Computed values

Crystal; Space group; System; Method; Calculated band gap [eV]; expt.
C14H10N4O4; P-1, No. 2; -; r²SCAN+D3(BJ); 2.9; -
C6H3I2NSe3; P-1, No. 2; -; optB88-vdW; 0.6; -
Zr3S3Se2Te; P3m1, No. 156; +1.6% biaxial strain in (0001), no Poisson relaxation; HSE06+D3(BJ); 0.0; -
GeSiC3; Imm2, No. 44; external pressure of 7.5 GPa; rMS-RPBEl; 0.0; -
ScV2Si4; I4/mmm; at 8 GPa; r2SCAN; 0.0; -
MgPd5Al4; P4/mmm, No. 123; -; LDA; 0.0; -
ordered GaSe0.75S0.25; Cm, No. 8; 50% unlike-species pairs, Cm ordering; r²SCAN+D3(BJ)-ATM; 1.6; -
ordered MgS0.2Se0.2Te0.6; R3m, No. 160; -; r²SCANh; 2.8; -
Ba2SiSe2S2; P21/m; -; evGW0@PBEsol; 3.9; -
SeO2Cl2; Fdd2, No. 43; external pressure of 8 GPa; PBEsol+D3; 2.2; -
SnInO4; I-4m2, No. 119; -3.6% isotropic strain within the (110) plane; AM05; 0.0; -
C2H6Br5SeTa; Cmc21, No. 36; -; r²SCAN+D3(BJ); 2.2; -
TlBi; I4/m; -; r²SCAN-L; 0.0; -
GeIBr; C2/m; -; HSE06; 2.7; -
ordered SrPb2O2Br0.5Cl1.5; P1, No. 1; -3% biaxial strain in (001), no Poisson relaxation; HSE06; 3.2; -
MgCuSTe; P4/mmm, No. 123; external pressure of 3 GPa; PBEsol; 0.0; -
FeRh2Ge; Fm-3m, No. 225; in the FeCo2Ge lattice; r2SCAN; 0.0; -
VS; P63mc, No. 186; ↑↓↑↓ spin order; HSE06; 0.0; -
MnBr2; P4/nbm, No. 125; -; B3LYP; 3.8; MnBr2 (P-3m1): band gap 4.4 eV (film, 1 layer, 1.7 K, scanning tunnelling spectroscopy)
Ba2SrI6; P-62m, No. 189; -; r2SCAN; 3.3; -
MoRu6Co3; P3m1, No. 156; -; HSE06; 0.0; -
Ni3AuSn2; P3m1, No. 156; -; rSCAN; 0.0; -
Ge2CdBi2; I4/mmm, No. 139; -; HSE06; 0.0; -
InSb3S2Te4; Pm; -1% biaxial strain in the (001) plane; vdW-DF-C09; 0.3; -
GeHf6C6Sn; R3m; -; PBEsol; 0.0; -
GeBiSbS4; -; atomically thin sheet; sX-LDA; 0.2; -
InGa5AsSb5; P3m1, No. 156; -; AM05; 0.0; -
TiNbRh6Ga4; Cmmm, No. 65; -; HSE06; 0.0; -
TiNbRu3Al3; Pmm2, No. 25; -; HSE06; 0.0; -
AuAgIn2; P3m1, No. 156; -; r2SCAN; 0.0; -
BaLa2Fe; R-3m, No. 166; -; r2SCAN; 0.0; -
CaSn2Zn3O6; P4mm, No. 99; -; LDA; 0.0; -